crystal; space group; system; method; remark; result; experiment
Ba3MgY3Se8; R-3m; P incorporated on the Se sublattice (6-fold site), 1 in every 16 substituted; OFR2; doubtful: it includes the strain energy of another functional's geometry; substitution energy 0.78 eV; -
BaMoSbO6; P312; neutral native Ba interstitial, 27 atoms per supercell; SCAN+rVV10; -; density of states within about 0.4 eV of the Fermi level 0.277 states/eV per atom; -
Al4N3P; Pm; Si incorporated on the P sublattice, 1 in every 4 substituted; HSE06 hybrid DFT; -; "calculated widest gap near the Fermi level 1.462 eV; calculated gap between filled and empty levels 0.532 eV; net spin moment of the cell 1 μB; largest spin moment on one atom 0.070 μB"; -
In8N5P3; Pm; neutral Cu interstitial, 32 atoms per supercell; HISS; -; density of states within about 0.4 eV of the Fermi level 0.063 states/eV per atom; -
TiSn4Se10; P-3m1; neutral missing Se atom (site 5 of 5), 45-atom host supercell, chemical potentials taken from the elemental phases; HSE06+D3(BJ); doubtful: it includes the strain energy of another functional's geometry; defect formation energy 1.69 eV; -
KScTi2O6; C2/c; (001) surface, 11.7 Å film; r2SCAN meta-GGA; -; surface energy 0.77 J/m²; -
Mg3V2O8; Cmce; -; r2SCAN meta-GGA; -; "lattice constant a 6.031 Å; lattice constant b 11.44 Å; lattice constant c 8.290 Å"; a = 6.062, b = 11.44, c = 8.315 Å (powder, 298 K, X-ray diffraction, on the paper's own axes)
VZrCN; R-3m; -; r2SCAN meta-GGA; -; "lattice constant a 3.114 Å; lattice constant c 30.40 Å"; -
Nb3Si2; P4/mbm; -; PET-OMAD-S (machine-learned potential); -; bulk modulus 173 GPa; -
LiCaCoH6; -; (110)-oriented film, about 9 Å thick, with chlorine in place of the outermost hydrogen; PBEsol+DMFT; -; "largest lasting moment of a d shell in the paramagnet 0.478 μB; largest instantaneous moment of a d shell 1.272 μB; mass enhancement of the quasiparticles 2.092"; -
Mo2VSe6; Cm; two-dimensional (2D) nanosheet, thickness 1 layer; rVV10; -; largest spin moment on one atom 0.670 μB; -
ordered W0.2Mo0.8S0.8Se1.2; Cm; two-dimensional (2D) nanosheet, thickness 1 layer; HSE12; -; calculated band gap 2.19 eV; -
(100) Pd8Te surface; I4/mmm; 8.3 Å thick film; GGA-PBEsol; -; work function 4.85 eV; -
Zr4CuGa; P4/mcc; -; GGA-PBEsol; -; "elastic constant C33 132.2 GPa; elastic constant C44 29.02 GPa; Poisson's ratio (Hill average) 0.398; longitudinal speed of sound in a polycrystal 4.537 km/s; transverse speed of sound in a polycrystal 1.866 km/s; elastic Debye temperature 235.5 K"; -
AsSe; Fm-3m; -; GGA-PBEsol; -; volume 20.8 Å³ per atom; AsSe (P21/c): volume = 26.65 Å³/atom (diffraction)
MgTe; -; (010)-oriented film, thickness ≈ 14 Å; GGA-PBEsol; -; electron affinity 3.41 eV; -
W3Si5C8; Cm; neutral missing W atom (site 3 of 3), 32-atom host supercell, chemical potentials taken from the elemental phases; vdW-DF; doubtful: it includes the strain energy of another functional's geometry; defect formation energy 0.51 eV; -
ordered W0.4Mo0.6S1.8Se0.2; -; N incorporated on the S sublattice (site 8 of 9) in a sheet, 5.56% N doping; r2SCAN meta-GGA; -; "height between the outermost atoms 3.584 Å; mean distance from the doped site to its 3 nearest neighbours 1.992 Å; change in area per atom -0.653 %"; -
(0001) Rh3Ga2Al2 surface; R-3m; 6.7 Å thick film; HISS+SOC; -; work function 4.54 eV; -
Sc4Al3N7; Cm; C incorporated on the N sublattice (site 4 of 7), 1 in every 21 substituted; HSE06 hybrid DFT; -; "calculated widest gap near the Fermi level 1.190 eV; calculated gap between filled and empty levels 0.000 eV"; -
ZrRhSn; P-62c; Ag incorporated on the Rh sublattice (9-fold site), 1 in every 12 substituted; HSE06 hybrid DFT; -; substitution energy 2.86 eV; -
LaSn; P21/m; -; r2SCAN meta-GGA; -; calculated band gap 0.00 eV; -
Nb4W3Mo4; C2/m; (110) surface, 8.9 Å film; HSE06 hybrid DFT; -; calculated band gap 0.00 eV; -
Cr4InGeC2; P-6m2; neutral native In interstitial, 32-atom host supercell, chemical potentials taken from the elemental phases; rMS-RPBEl; doubtful: it includes the strain energy of another functional's geometry; defect formation energy 6.41 eV; -